Simulation summary

Crystal; Space group; Case; Functional; Remark; Result; expt.
Ti2CaSrO6; I-42m; (001) plane strained biaxially by -0.8%; PBEsol; -; "lattice parameter a 5.369 angstrom; lattice parameter c 7.857 angstrom; volumetric mass density 4.683 g/cc; mean nearest-neighbour (NN) spacing 2.052 angstrom; shortest O–X distance (X in the first shell) 1.938 angstrom; longest O bond length in the first coordination shell 1.964 angstrom"; -
ordered Cd0.2Mg0.8O; I-4m2; (001) plane strained biaxially by -2.4%; PBEsol; -; "lattice parameter a 3.219 angstrom; lattice parameter c 24.20 angstrom; volumetric mass density 3.836 g/cc; mean nearest-neighbour (NN) spacing 1.992 angstrom; shortest Cd–X distance (X in the first shell) 2.182 angstrom; longest Cd bond length in the first coordination shell 2.182 angstrom"; -
VSbO5; Amm2; -; LDA; doubtful; "lattice parameter a 3.635 angstrom; shortest Sb–X distance (X in the first shell) 1.857 angstrom"; -
Ni2CoRuSi8; P4mm; -; PBEsol; -; "lattice parameter a 3.799 angstrom; lattice parameter c 11.03 angstrom; volumetric mass density 5.240 g/cc; mean nearest-neighbour (NN) spacing 2.318 angstrom"; -
SnHfPb2O6; I4mm; -; PBEsol; -; "lattice parameter a 5.799 angstrom; lattice parameter c 8.267 angstrom; volumetric mass density 9.647 g/cc; mean nearest-neighbour (NN) spacing 2.137 angstrom; shortest O–X distance (X in the first shell) 2.002 angstrom; longest O bond length in the first coordination shell 2.146 angstrom"; -
SnGa2Cd3O8; Cm; (100) plane strained biaxially by -1%; PBE; -; "lattice parameter a 18.54 angstrom; b lattice parameter 3.366 angstrom; lattice parameter c 5.984 angstrom; volumetric mass density 6.482 g/cc; mean nearest-neighbour (NN) spacing 2.050 angstrom; shortest Cd–X distance (X in the first shell) 2.164 angstrom"; -
Ga2In2SeTe3; Fmm2; -; PBE; -; "lattice parameter a 6.714 angstrom; b lattice parameter 11.96 angstrom; lattice parameter c 12.08 angstrom; volumetric mass density 5.689 g/cc; mean nearest-neighbour (NN) spacing 2.770 angstrom; shortest Ga–X distance (X in the first shell) 2.466 angstrom"; -
ordered Ga0.5Al0.5N; P3m1; -; PBE; -; "lattice parameter a 3.173 angstrom; lattice parameter c 5.147 angstrom; volumetric mass density 4.613 g/cc; mean nearest-neighbour (NN) spacing 1.923 angstrom"; -
CuAu-ordered In0.5Ga0.5P; P-4m2; (001) plane strained biaxially by -1.5%; PBE; -; "lattice parameter a 3.980 angstrom; lattice parameter c 5.846 angstrom; volumetric mass density 4.420 g/cc; mean nearest-neighbour (NN) spacing 2.435 angstrom; shortest Ga–X distance (X in the first shell) 2.399 angstrom; longest Ga bond length in the first coordination shell 2.399 angstrom"; -
Ta2NbTi2C5; R3m; (10-10) plane strained biaxially by +0.5%; PBE; -; "lattice parameter a 3.131 angstrom; lattice parameter c 38.46 angstrom; volumetric mass density 9.279 g/cc; mean nearest-neighbour (NN) spacing 2.207 angstrom; shortest Ti–X distance (X in the first shell) 2.182 angstrom; longest Ti bond length in the first coordination shell 2.220 angstrom"; -
MgCd2ZnTe4; I-4; -; PBE; -; "lattice parameter a 6.480 angstrom; lattice parameter c 12.96 angstrom; volumetric mass density 5.037 g/cc; mean nearest-neighbour (NN) spacing 2.748 angstrom"; -
Fe8Co7Ni; P4/mmm; -; PBE; -; "lattice parameter a 2.847 angstrom; lattice parameter c 22.65 angstrom; volumetric mass density 8.307 g/cc; mean nearest-neighbour (NN) spacing 2.458 angstrom"; -
GaIn3Te2Se2; P3m1; -1% [1-100] uniaxial strain; r²SCAN+D3(BJ); -; "lattice parameter a 4.080 angstrom; lattice parameter c 34.47 angstrom; volumetric mass density 5.496 g/cc; mean nearest-neighbour (NN) spacing 2.671 angstrom; shortest In–X distance (X in the first shell) 2.601 angstrom; longest In bond length in the first coordination shell 2.799 angstrom"; -
CaCu5-type Co5La; -; (0001) plane strained biaxially by +1%; PBEsol; -; "lattice parameter a 4.992 angstrom; lattice parameter c 3.887 angstrom; volumetric mass density 8.582 g/cc; mean nearest-neighbour (NN) spacing 2.497 angstrom; shortest La–X distance (X in the first shell) 2.882 angstrom; longest La bond length in the first coordination shell 3.163 angstrom"; "unstrained Co5La (CaCu5 type, P6/mmm): density 8 g/cm³; unstrained Co5La (P6/mmm): a = 5.108, c = 3.95 Å (degassed, hydrogen removed)"
RhMn3N; Pm-3m; -; LDA; -; "lattice parameter a 3.678 angstrom; volumetric mass density 9.402 g/cc; mean nearest-neighbour (NN) spacing 1.991 angstrom; shortest Mn–X distance (X in the first shell) 1.839 angstrom; longest Mn bond length in the first coordination shell 1.839 angstrom"; -
Hg6Cr; Fm-3m; -; PBEsol; -; "lattice parameter a 8.588 angstrom; volumetric mass density 13.17 g/cc; mean nearest-neighbour (NN) spacing 3.036 angstrom"; -
ordered Zr0.5Ti0.5Se2; P-4m2; at 4.5 GPa; PBEsol; -; "lattice parameter a 4.432 angstrom; lattice parameter c 6.390 angstrom; volumetric mass density 6.018 g/cc; mean nearest-neighbour (NN) spacing 2.585 angstrom; shortest Se–X distance (X in the first shell) 2.552 angstrom; longest Se bond length in the first coordination shell 3.324 angstrom"; -
Sc2GaAlO6; Cm; +3.6% biaxial strain in the (100) plane; PBEsol; -; "lattice parameter a 11.75 angstrom; b lattice parameter 3.274 angstrom; lattice parameter c 5.981 angstrom; volumetric mass density 4.119 g/cc; mean nearest-neighbour (NN) spacing 1.902 angstrom; shortest O–X distance (X in the first shell) 1.789 angstrom"; -
FeNaCs2F6; Fm-3m; -; PBEsol; -; "lattice parameter a 8.700 angstrom; volumetric mass density 4.626 g/cc; mean nearest-neighbour (NN) spacing 2.233 angstrom; shortest F–X distance (X in the first shell) 1.969 angstrom; longest F bond length in the first coordination shell 1.969 angstrom"; a = 8.739 Å (diffraction)
BeIBr; Ima2; -; r²SCAN+D3(BJ); -; "lattice parameter a 5.758 angstrom; b lattice parameter 5.949 angstrom; lattice parameter c 10.87 angstrom; volumetric mass density 3.849 g/cc; mean nearest-neighbour (NN) spacing 2.266 angstrom; shortest I–X distance (X in the first shell) 2.415 angstrom"; -
LiF2H; R-3m; -; PBE; -; "lattice parameter a 3.044 angstrom; lattice parameter c 13.26 angstrom; volumetric mass density 2.151 g/cc; mean nearest-neighbour (NN) spacing 1.374 angstrom"; a = 3.003, c = 13.186 Å (CsCl2I type), density 2.22 g/cm³
V2Hf3S2Se8; P3m1; -; PBE+D3(BJ); -; "lattice parameter a 3.573 angstrom; lattice parameter c 29.33 angstrom; volumetric mass density 6.828 g/cc; mean nearest-neighbour (NN) spacing 2.567 angstrom"; -
TiMo2PtS8; P3m1; -2% biaxial strain in the (0001) plane; PBE+D3(BJ); -; "lattice parameter a 3.163 angstrom; lattice parameter c 23.76 angstrom; volumetric mass density 5.575 g/cc; mean nearest-neighbour (NN) spacing 2.396 angstrom; shortest Pt–X distance (X in the first shell) 2.343 angstrom; longest Pt bond length in the first coordination shell 2.504 angstrom"; -
Zn3V; Pm-3m; -; PBE; -; "lattice parameter a 3.824 angstrom; volumetric mass density 7.337 g/cc; mean nearest-neighbour (NN) spacing 2.704 angstrom"; a = 3.848 Å (diffraction)